* Al₃InP₃As in Pmm2, under 4.5 GPa pressure: DFT (LDA) calculated energy gap 1.19 eV
* LaNbO4 in Cmc21: DFT-r2SCAN mean atomic volume 13.7 Å³/atom [measured: LaNbO4 (C2/c): volume 13.95 Å³/atom (diffraction)]
* Pb5SSeTe3 in R3m: DFT (LDA) (remark: without LO-TO splitting) ω_max(Γ) 191 cm^-1
* CuGeTe in Pmn2₁, lattice parameters set to PdGeTe values: DFT-PBEsol electron-phonon mass enhancement parameter λ 0.665, electronic MFP λe (T = 300 K) 4.750 nm
* A15 Cr₃Ge, -3% (001) biaxial strain: DFT-r2SCAN ρ_calc 8.430 g/cm^3, mean nearest-neighbor separation 2.290 Å, min. Cr–1NN distance 2.187 Å, longest Cr–neighbour distance in the first coordination sphere 2.799 Å, relative change in the (001) interplanar spacing 1.848 % [measured: unstrained Cr3Ge (cubic, Pm-3n): density 7.68 g/cm³ (theoretical)]
* La2Au2S5O in P1: SevenNet-l3i5+D3(BJ) (machine-learned potential) shear modulus (VRH average) 15.39 GPa, isotropic Young's modulus in the Voigt–Reuss–Hill (VRH) scheme 42.49 GPa, highest zone-center phonon frequency of the computed cell 398.9 cm^-1, mixing enthalpy with respect to P21/m LaAuO₃ and P21/m LaAuS₃ 12.86 meV per atom, Poisson's ratio (Voigt–Reuss–Hill average) 0.380, longitudinal sound velocity vl (polycrystalline) 3.528 km s⁻¹
* SnPb₃STe₃ in R3m: DFT-HSE06 E_form -0.43 eV atom⁻¹
* InAlSb2 in P3m1, -2.25% biaxial strain in the (0001) plane: DFT-PBEsol mean atomic volume 30.8 Å³/atom
* Hf2CoPtGe2 in P3m1: DFT-PBEsol ρλ perpendicular to the c-axis 19.78 10⁻¹⁶ Ω m², bulk resistivity × MFP, c direction 52.23 10⁻¹⁶ Ω m², Poisson's ratio (Voigt–Reuss–Hill average) 0.323, longitudinal sound velocity vl (polycrystalline) 4.470 km s⁻¹, shear sound speed (polycrystalline) 2.287 km s⁻¹, Debye temperature ΘD from the average sound velocity 301.3 K
* aluminium nitride in P4₂/mnm, under 6 GPa pressure: OFR2 calculated lowest direct band-gap energy E_dir 4.095 eV [measured: AlN (F-43m): smallest direct gap 5.93 eV (film, spectroscopic ellipsometry)]
* GaAlSc₂N₄ in R3m: DFT-PBEsol static k value 43.5
* ordered MgTe₀.₅Se₀.₅ in P4/nmm, 2/2 superlattice: DFT-r2SCAN E_form -1.19 eV atom⁻¹
* In₃Pd₃Pt₃Sc₂Zr in Imm2: DFT-r2SCAN (remark: without LO-TO splitting) ω_max(Γ) 223 cm^-1
* BiLuLi₂Te₄ in P2/m: DFT-PBEsol bulk modulus B 35 GPa
* Sn₂CdSrO₆ in R3: DFT-r2SCAN calculated energy gap 2.34 eV
* Zr₃MgP in Pm-3m: DFT-HSE06 Poisson's ratio (Voigt–Reuss–Hill average) 0.256, longitudinal sound velocity vl (polycrystalline) 6.248 km s⁻¹, shear sound speed (polycrystalline) 3.576 km s⁻¹, Debye temperature ΘD from the average sound velocity 413.8 K
* BiAg₂In in Pmmn: DFT-r2SCAN E_form 0.07 eV atom⁻¹
* BaSiTeO₆ in P-6c2: DFT-PBEsol lowest zone-center optical phonon frequency (negative if imaginary) 59.67 cm^-1, mean electronic dielectric constant ε∞ 3.478, mean long-wavelength refractive index 1.865, refractive index difference ne − no -0.120
* SnSi₂Ge₃ in I-4m2: GFN1-xTB (tight binding) C44 35.72 GPa, Poisson's ratio (Voigt–Reuss–Hill average) 0.311, empirical-model Hv 4.761 GPa, longitudinal sound velocity vl (polycrystalline) 5.099 km s⁻¹, shear sound speed (polycrystalline) 2.668 km s⁻¹, Debye temperature ΘD from the average sound velocity 305.8 K
* Al₃InN₂As₂ in P3m1: DFT-PBEsol (remark: without LO-TO splitting) ω_max(Γ) 672 cm^-1
* PbGe in Pmm2: DFT-r2SCAN electronic DOS in a window of about ±0.2 eV centered on the Fermi energy 0.155 states/eV per atom
* ZnSc₂GeO₆ in R-3: MS1 (remark: doubtful) mh* (harmonic average over directions) 3.114 mₑ
* Ca2PdSi in Amm2: DFT-PBEsol mean atomic volume 24.1 Å³/atom
* Cs₂TeBr₄I₂ in C2/m: DFT-HSE06 calculated lowest direct band-gap energy E_dir 2.551 eV
* Pt5InAl4 in P4/mmm, on the lattice of Rh5InAl4: DFT-r2SCAN mean nearest-neighbor separation 2.593 Å, d_avg (Pt site to first-shell neighbours) 2.694 Å
* ordered Sc₀.₅Al₀.₅N in R-3m, under 12 GPa pressure: CHGNet 0.3.0+D3(BJ) (machine-learned potential) mean atomic volume 9.1 Å³/atom
* NbPtAl2 in P4/mmm: DFT-PBEsol Debye temperature ΘD from the average sound velocity 326.1 K
* GdKTe₂ in R-3m, +1.6% [0001] uniaxial strain, lateral dimensions fixed: TASK total magnetic moment per atom 1.75 μB per atom
* Ca4Zn3HgAs4 in P1: DFT-PBEsol mh* (harmonic average over directions) 0.624 mₑ, shear modulus (VRH average) 25.47 GPa, isotropic Young's modulus in the Voigt–Reuss–Hill (VRH) scheme 66.16 GPa, highest zone-center phonon frequency of the computed cell 223.7 cm^-1, mixing enthalpy with respect to C2/m CaZnAs and C2/m CaHgAs -5.902 meV per atom, Poisson's ratio (Voigt–Reuss–Hill average) 0.299
* VNbCSn in P-3m1: DFT (LDA) calculated energy gap 0.00 eV
* PdSe₂F in C222₁, uniaxial strain ∥ [100]: +3%: DFT-HSE06 electronic DOS in a window of about ±0.2 eV centered on the Fermi energy 0.331 states/eV per atom, energy relative to the unstrained structure 1.909 meV per atom, tension-positive uniaxial stress 1.110 GPa
* MgYCu2 in P4/mmm: PET-OMat-S (machine-learned potential) bulk modulus B 61 GPa